1. zinc-blende GaP [F-43m], (110) surface, 11.5 Å film: HSE06@PBE electron affinity (EA) 4.0 eV [experiment: electron affinity = 3.74 eV ((110) face, photoemission ionisation energy less the band gap)]
2. ordered In0.75Ga0.25S [Cm], atomically thin sheet, 1 monolayer: HSE06@PBE (remark: doubtful) electron affinity (EA) 4.3 eV